{"formula": "ZrTiNbGa", "sg": "Cmm2", "xc": "r²SCAN", "cell parameter a [angstrom]": 4.779, "lattice parameter b [angstrom]": 4.780, "ρ_calc [g cm⁻³]": 6.907, "avg. NN distance r_NN [angstrom]": 2.830, "mean interatomic distance between zirconium and its 14 nearest neighbouring atoms [angstrom]": 3.102}
{"formula": "α-quartz silica", "sg": "P3221", "case": "+2% biaxial strain parallel to (0001)", "xc": "r²SCAN", "cell parameter a [angstrom]": 5.018, "c lattice constant [angstrom]": 5.395, "ρ_calc [g cm⁻³]": 2.544, "avg. NN distance r_NN [angstrom]": 1.614, "minimum first-shell coordination distance d_min of O [angstrom]": 1.614, "distance from oxygen to the furthest atom in its first coordination sphere [angstrom]": 1.616, "measured": "unstrained SiO2 (α-quartz, P3121): a = 4.913, c = 5.405 Å; unstrained SiO2 (β-quartz (low-temperature form, trigonal), P3121): density 2.65 g/cm³ (293 K)"}
{"formula": "CdSiP2", "sg": "I-42d", "case": "at 1 GPa", "xc": "r²SCAN", "cell parameter a [angstrom]": 5.673, "c lattice constant [angstrom]": 10.43, "ρ_calc [g cm⁻³]": 4.008, "avg. NN distance r_NN [angstrom]": 2.323, "minimum first-shell coordination distance d_min of Si [angstrom]": 2.245, "distance from silicon to the furthest atom in its first coordination sphere [angstrom]": 2.245, "measured": "CdSiP2 (I-42d) at ambient pressure: a = 5.678 Å; CdSiP2 (chalcopyrite, I-42d) at ambient pressure: density 4 g/cm³"}
{"formula": "Co2CdGe2", "sg": "C2/m", "xc": "r²SCAN", "cell parameter a [angstrom]": 7.417, "lattice parameter b [angstrom]": 4.286, "c lattice constant [angstrom]": 4.663, "ρ_calc [g cm⁻³]": 8.412, "avg. NN distance r_NN [angstrom]": 2.367, "mean interatomic distance between cadmium and its 6 nearest neighbouring atoms [angstrom]": 2.583}
{"formula": "ScIn2AlN4", "sg": "Amm2", "case": "at 5 GPa", "xc": "r²SCAN", "cell parameter a [angstrom]": 3.366, "lattice parameter b [angstrom]": 6.829, "c lattice constant [angstrom]": 9.400, "ρ_calc [g cm⁻³]": 5.497, "avg. NN distance r_NN [angstrom]": 1.988, "minimum first-shell coordination distance d_min of Al [angstrom]": 1.889}
{"formula": "monoclinic Zn5Ti", "sg": "P2/m", "xc": "r²SCAN", "cell parameter a [angstrom]": 3.911, "lattice parameter b [angstrom]": 3.987, "c lattice constant [angstrom]": 5.887, "ρ_calc [g cm⁻³]": 7.182, "avg. NN distance r_NN [angstrom]": 2.634, "mean interatomic distance between titanium and its 12 nearest neighbouring atoms [angstrom]": 2.747}
{"formula": "tetragonal GaB2N2P", "sg": "I-4m2", "xc": "r²SCAN", "cell parameter a [angstrom]": 2.990, "c lattice constant [angstrom]": 12.94, "ρ_calc [g cm⁻³]": 4.315, "avg. NN distance r_NN [angstrom]": 1.782, "minimum first-shell coordination distance d_min of N [angstrom]": 1.716, "distance from nitrogen to the furthest atom in its first coordination sphere [angstrom]": 1.923}
{"formula": "CaAsN", "sg": "P21/m", "xc": "PBEsol", "cell parameter a [angstrom]": 4.998, "lattice parameter b [angstrom]": 3.923, "c lattice constant [angstrom]": 5.543, "ρ_calc [g cm⁻³]": 3.975, "avg. NN distance r_NN [angstrom]": 1.982, "angle β between the conventional lattice vectors a and c [deg]": 97.35}
{"formula": "orthorhombic SnO (tin monoxide)", "sg": "Pca21", "xc": "r2SCAN+rVV10", "cell parameter a [angstrom]": 5.342, "lattice parameter b [angstrom]": 5.618, "c lattice constant [angstrom]": 5.068, "ρ_calc [g cm⁻³]": 5.882, "avg. NN distance r_NN [angstrom]": 2.102, "minimum first-shell coordination distance d_min of Sn [angstrom]": 2.102, "measured": "SnO (P4/nmm): density 6.45 g/cm³ (given as specific gravity)"}
{"formula": "tetragonal Al2GaN3", "sg": "I-4m2", "case": "-2% biaxial strain parallel to (001)", "xc": "PBEsol", "cell parameter a [angstrom]": 3.065, "c lattice constant [angstrom]": 13.50, "ρ_calc [g cm⁻³]": 4.340, "avg. NN distance r_NN [angstrom]": 1.892, "minimum first-shell coordination distance d_min of Ga [angstrom]": 1.933, "distance from gallium to the furthest atom in its first coordination sphere [angstrom]": 1.933}
{"formula": "orthorhombic ZrHgCu2Se2Te2", "sg": "Fmm2", "case": "+1% biaxial strain parallel to (100)", "xc": "r²SCAN", "cell parameter a [angstrom]": 8.361, "lattice parameter b [angstrom]": 8.684, "c lattice constant [angstrom]": 12.13, "ρ_calc [g cm⁻³]": 6.273, "avg. NN distance r_NN [angstrom]": 2.535, "minimum first-shell coordination distance d_min of Se [angstrom]": 2.435}
{"formula": "Ga2SSe2", "sg": "Imm2", "xc": "r²SCAN", "cell parameter a [angstrom]": 3.834, "lattice parameter b [angstrom]": 11.39, "c lattice constant [angstrom]": 5.552, "ρ_calc [g cm⁻³]": 4.511, "avg. NN distance r_NN [angstrom]": 2.304, "minimum first-shell coordination distance d_min of S [angstrom]": 2.214}
{"formula": "trigonal Hf2NaN3", "sg": "P-3m1", "xc": "r²SCAN", "cell parameter a [angstrom]": 3.238, "c lattice constant [angstrom]": 8.315, "ρ_calc [g cm⁻³]": 9.280, "avg. NN distance r_NN [angstrom]": 2.224, "mean interatomic distance between hafnium and its 6 nearest neighbouring atoms [angstrom]": 2.228}
{"formula": "rhombohedral AlGa3N3P", "sg": "R3m", "xc": "r²SCAN", "cell parameter a [angstrom]": 6.665, "c lattice constant [angstrom]": 8.229, "ρ_calc [g cm⁻³]": 4.865, "avg. NN distance r_NN [angstrom]": 1.998, "minimum first-shell coordination distance d_min of Ga [angstrom]": 2.017, "distance from gallium to the furthest atom in its first coordination sphere [angstrom]": 2.205}
{"formula": "tetragonal AlCu2Ni2", "sg": "I4/mmm", "case": "-2% biaxial strain parallel to (001)", "xc": "r²SCAN", "cell parameter a [angstrom]": 2.740, "c lattice constant [angstrom]": 15.04, "ρ_calc [g cm⁻³]": 7.982, "avg. NN distance r_NN [angstrom]": 2.441, "minimum first-shell coordination distance d_min of Al [angstrom]": 2.432, "distance from aluminum to the furthest atom in its first coordination sphere [angstrom]": 2.432}
{"formula": "alpha-NaFeO2", "sg": "R-3m", "xc": "HSE06", "remark": "not the ground state", "cell parameter a [angstrom]": 3.019, "c lattice constant [angstrom]": 16.10, "ρ_calc [g cm⁻³]": 4.346, "avg. NN distance r_NN [angstrom]": 2.130, "mean interatomic distance between sodium and its 6 nearest neighbouring atoms [angstrom]": 2.368, "measured": "a = 3.022, c = 16.074 Å (O3-type layered, powder, hexagonal setting, crystallographic value from earlier work); NaFeO2 (phase not stated): density 4.05 g/cm³"}
{"formula": "trigonal ZnMgS2", "sg": "P3m1", "case": "under 2 GPa pressure", "xc": "r²SCAN", "cell parameter a [angstrom]": 3.870, "c lattice constant [angstrom]": 6.319, "ρ_calc [g cm⁻³]": 3.116, "avg. NN distance r_NN [angstrom]": 2.343, "minimum first-shell coordination distance d_min of Zn [angstrom]": 2.317, "distance from zinc to the furthest atom in its first coordination sphere [angstrom]": 2.352}
{"formula": "orthorhombic MgCa2PAs", "sg": "Cmc21", "xc": "r²SCAN", "cell parameter a [angstrom]": 4.219, "lattice parameter b [angstrom]": 15.94, "c lattice constant [angstrom]": 7.286, "ρ_calc [g cm⁻³]": 2.851, "avg. NN distance r_NN [angstrom]": 2.708}
{"formula": "monoclinic Li3Fr2I2Br3", "sg": "C2/m", "xc": "r²SCAN", "cell parameter a [angstrom]": 16.43, "lattice parameter b [angstrom]": 4.657, "c lattice constant [angstrom]": 10.38, "ρ_calc [g cm⁻³]": 4.467, "avg. NN distance r_NN [angstrom]": 2.836, "angle β between the conventional lattice vectors a and c [deg]": 115.9}
{"formula": "Ag2CO3", "sg": "P21/m", "xc": "r²SCAN", "cell parameter a [angstrom]": 3.174, "lattice parameter b [angstrom]": 9.658, "c lattice constant [angstrom]": 4.907, "ρ_calc [g cm⁻³]": 6.100, "avg. NN distance r_NN [angstrom]": 1.599, "angle β between the conventional lattice vectors a and c [deg]": 93.64, "measured": "a = 4.852, b = 9.553, c = 3.255 Å (diffraction structure refinement, on the paper's own axes), density 6077 kg/m³ (298 K)"}
{"formula": "vulcanite CuTe", "sg": "Pmmn", "case": "+3% biaxial strain in the (001) plane", "xc": "r2SCAN+D3(BJ)", "cell parameter a [angstrom]": 3.301, "lattice parameter b [angstrom]": 4.093, "c lattice constant [angstrom]": 6.815, "ρ_calc [g cm⁻³]": 6.894, "avg. NN distance r_NN [angstrom]": 2.600, "minimum first-shell coordination distance d_min of Te [angstrom]": 2.600, "measured": "CuTe (Pmmn): a = 3.15 Å (powder X-ray diffraction, on the paper's own axes); unstrained CuTe (orthorhombic, Pmmn): density 7.09 g/cm³ (298 K)"}
{"formula": "rhombohedral Al2PtBa", "sg": "R3m", "xc": "r²SCAN", "cell parameter a [angstrom]": 4.396, "c lattice constant [angstrom]": 18.29, "ρ_calc [g cm⁻³]": 6.289, "avg. NN distance r_NN [angstrom]": 2.755}
{"formula": "monoclinic ScYSe2", "sg": "Cm", "xc": "r²SCAN", "cell parameter a [angstrom]": 6.717, "lattice parameter b [angstrom]": 3.877, "c lattice constant [angstrom]": 7.205, "ρ_calc [g cm⁻³]": 5.434, "avg. NN distance r_NN [angstrom]": 2.750, "mean interatomic distance between selenium and its 6 nearest neighbouring atoms [angstrom]": 2.822}
{"formula": "tetragonal Ir2Nb2Sr", "sg": "I4/mmm", "xc": "r²SCAN", "cell parameter a [angstrom]": 4.497, "c lattice constant [angstrom]": 10.52, "ρ_calc [g cm⁻³]": 10.27, "avg. NN distance r_NN [angstrom]": 2.762}
{"formula": "orthorhombic AgPS", "sg": "Pnma", "case": "under 1.5 GPa pressure", "xc": "HSE06", "cell parameter a [angstrom]": 11.95, "lattice parameter b [angstrom]": 3.505, "c lattice constant [angstrom]": 5.874, "ρ_calc [g cm⁻³]": 4.616, "avg. NN distance r_NN [angstrom]": 2.181, "minimum first-shell coordination distance d_min of Ag [angstrom]": 2.422}
{"formula": "trigonal AlCo2Si2", "sg": "P-3m1", "case": "+3% biaxial strain parallel to (0001)", "xc": "r²SCAN", "cell parameter a [angstrom]": 4.010, "c lattice constant [angstrom]": 4.523, "ρ_calc [g cm⁻³]": 5.298, "avg. NN distance r_NN [angstrom]": 2.272, "minimum first-shell coordination distance d_min of Al [angstrom]": 2.423, "distance from aluminum to the furthest atom in its first coordination sphere [angstrom]": 2.423}
{"formula": "tetragonal HgCuAgGeS4", "sg": "I-4", "xc": "r²SCAN", "cell parameter a [angstrom]": 5.632, "c lattice constant [angstrom]": 10.80, "ρ_calc [g cm⁻³]": 5.551, "avg. NN distance r_NN [angstrom]": 2.332}
{"formula": "hexagonal CaSb", "sg": "P63/mmc", "xc": "PBEsol", "cell parameter a [angstrom]": 4.770, "c lattice constant [angstrom]": 6.403, "ρ_calc [g cm⁻³]": 4.260, "avg. NN distance r_NN [angstrom]": 3.185}
{"formula": "ZnTe (zinc telluride)", "xc": "r²SCAN", "cell parameter a [angstrom]": 6.112, "ρ_calc [g cm⁻³]": 5.613, "avg. NN distance r_NN [angstrom]": 2.647, "minimum first-shell coordination distance d_min of Zn [angstrom]": 2.647, "distance from zinc to the furthest atom in its first coordination sphere [angstrom]": 2.647, "measured": "a = 6.103 Å (cubic), density 5.51 g/cm³ (300 K)"}
{"formula": "tetragonal PbLaO2Br", "sg": "I4mm", "xc": "r²SCAN", "cell parameter a [angstrom]": 4.102, "c lattice constant [angstrom]": 13.28, "ρ_calc [g cm⁻³]": 6.808, "avg. NN distance r_NN [angstrom]": 2.564, "mean interatomic distance between lead and its 4 nearest neighbouring atoms [angstrom]": 2.377}
{"formula": "PdZn3", "sg": "Cmcm", "xc": "r²SCAN", "cell parameter a [angstrom]": 5.363, "lattice parameter b [angstrom]": 9.424, "c lattice constant [angstrom]": 4.426, "ρ_calc [g cm⁻³]": 8.984, "avg. NN distance r_NN [angstrom]": 2.653}
{"formula": "orthorhombic TaBa2RbO5", "sg": "Immm", "xc": "r²SCAN", "cell parameter a [angstrom]": 4.060, "lattice parameter b [angstrom]": 6.530, "c lattice constant [angstrom]": 12.08, "ρ_calc [g cm⁻³]": 6.442, "avg. NN distance r_NN [angstrom]": 2.276}